Benchmark for Na3Fe2(PO4)3 (C2/c)

### Volume
| source | value | notes |
|---|---|---|
| r²SCAN | 11.89 Å³/atom | calculated |
| r²SCAN+U | 11.91 Å³/atom | calculated |
| measured | 11.75 Å³/atom | diffraction |